| compound | space group | experiment | method | atomic volume [Å³ per atom] |
|---|---|---|---|---|
| double perovskite Ba2YRuO6 | - | volume = 14.50 Å³/atom (diffraction) | PBE | 14.8 |
| Be3Al2C3 | No. 194 | - | r2SCAN | 8.8 |
| Ta2Ni3 | No. 139 | - | r2SCAN | 13.5 |
| MgPd2Zn | No. 139 | - | r2SCAN | 14.7 |
| Ag2Nb4O11 | No. 8 | Ag2Nb4O11 (Cc): volume = 12.12 Å³/atom (diffraction) | r2SCAN | 13.2 |
| YMoB4 | No. 65 | YMoB4 (Pbam): volume = 10.51 Å³/atom (diffraction) | r2SCAN | 10.6 |
| Rb2ZnSiS4 | No. 5 | - | r2SCAN+rVV10 | 27.0 |
| Sm30O44(O2) | No. 12 | - | r2SCAN | 14.7 |
| CsGeCl3 | No. 40 | - | HSEsol | 34.4 |
| Na2CoH5 | No. 123 | - | r2SCAN | 10.2 |
| Cu2MgTe2 | No. 164 | - | r2SCAN | 21.8 |
| CaMo6Se2S6 | No. 148 | - | r2SCAN | 19.3 |